First-principles data

We ran HISS on Hg2 Pb3 S1 Se4 (R3m, no. 160) and found that its theoretical smallest direct gap is 1.105 eV.
We ran PBEsol+D3(BJ) on As3 Au4 P1 Sr4 (Imm2, no. 44) (-1.5% equibiaxial strain in (001), other strain components zero) (remark: doubtful: the gap is so narrow that the bands may be crossed or inverted) and found that its theoretical smallest direct gap is 0.132 eV.
We ran GW (G0W0@PBE) on KSrCO3F (P-6m2) and found that its theoretical smallest direct gap is 6.758 eV. In experiments on KSrCO3F (P-6m2), the optical gap is 6.36 eV (single crystal, UV transmission cut-off wavelength).
We ran SCAN+rVV10 on Mo4 S3 Se2 Te3 (P3m1, no. 156) and found that its theoretical smallest direct gap is 0.620 eV.
We ran r2SCAN meta-GGA on Mg1 Pb2 Sn1 Te4 (C2/m, no. 12) and found that its theoretical smallest direct gap is 0.982 eV.
When Cu1 O1 S1 Y1 (P4/nmm, no. 129) is calculated with r2SCAN meta-GGA, the theoretical smallest direct gap is 1.964 eV.
We ran PBEsol+D3(BJ)+SOC on Cs2Rb2BeAsP (R3m) (+1.5% biaxial strain in the (0001) plane) and found that its theoretical smallest direct gap is 0.821 eV.
When Bi3 O2 Sb1 Te4 (Cm, no. 8) (keeping the Bi3SbO2Se4 lattice) is calculated with HSE06 hybrid DFT, the theoretical smallest direct gap is 0.927 eV.
When Ag1 K3 O2 Rb2 Te1 (Pmm2, no. 25) (+3% equibiaxial strain in (100), other strain components zero) is calculated with HSE06 hybrid DFT, the theoretical smallest direct gap is 2.517 eV.
When Mg1 S2 Zn1 (R3m, no. 160) (keeping the MgZnSe2 lattice) is calculated with vdW-DF3-opt1, the theoretical smallest direct gap is 1.700 eV.
When In2GeI4 (C2/m) (on the lattice of In2SnI4) is calculated with DFT (PBEsol), the theoretical smallest direct gap is 1.622 eV.
When rhombohedral Ba2BiSbO6 is calculated with HISS, the theoretical smallest direct gap is 4.784 eV.
We ran HSE12 on Bi2 Cs2 Mg1 Sr1 (P-4m2, no. 115) and found that its theoretical smallest direct gap is 1.330 eV, its hole mass (harmonic mean over directions) is 0.709 m_e, its shear modulus (Hill average) is 8.82 GPa, its Young's modulus (Hill average) is 22.40 GPa, its elastic constant C11 is 32.53 GPa and its elastic constant C12 is 10.06 GPa.
We ran TM on P1 Si1 (R-3m, no. 166) (+2% isotropic strain within the (0001) plane) and found that its theoretical smallest direct gap is 1.688 eV. Experiment gives unstrained P1 Si1 (Cmc21) a band gap of 1.71 eV.
We ran DD-RSH-CAM on Cs2 H4 Mg1 (I4/mmm, no. 139) (+1.6% uniaxial deformation along [100]) and found that its theoretical smallest direct gap is 5.417 eV.
When Hf1 Mg2 O4 (C2/m, no. 12) is calculated with GW (G0W0@r²SCAN), the theoretical smallest direct gap is 6.054 eV.
We ran r2SCAN meta-GGA on Ge1 Si2 Sn3 (Imm2, no. 44) (-0.5% isotropic strain within the (001) plane) and found that its theoretical smallest direct gap is 0.602 eV.
When As1 Ba2 Cs2 Sb1 (P4mm, no. 99) (at 0.5 GPa) is calculated with HSE12, the theoretical smallest direct gap is 1.786 eV.
When O4 Sc1 V1 (Cmcm, no. 63) is calculated with DFT-LDA, the theoretical smallest direct gap is 3.074 eV. In the lab, O4 Sc1 V1 (I41/amd) shows an optical gap of 3.49 eV (77 K, lowest band of the luminescence excitation spectrum).
We ran HSE06 hybrid DFT on Ag1 Ca1 P1 (P6_3/mmc, no. 194) and found that its theoretical smallest direct gap is 0.928 eV.
When Hf1 O6 Si2 (Cm, no. 8) (keeping the HfTi2O6 lattice) is calculated with TPSSh, the theoretical smallest direct gap is 3.408 eV.
When Mg3 O4 Zn1 (C2/m, no. 12) is calculated with AM05, the theoretical smallest direct gap is 3.758 eV.
We ran DFT-LDA on Al1 N2 Sc1 (R-3m, no. 166) (at 5 GPa) and found that its theoretical smallest direct gap is 2.424 eV.
We ran PBE0 on In1 N3 Sc2 (P-3m1, no. 164) and found that its theoretical smallest direct gap is 4.064 eV.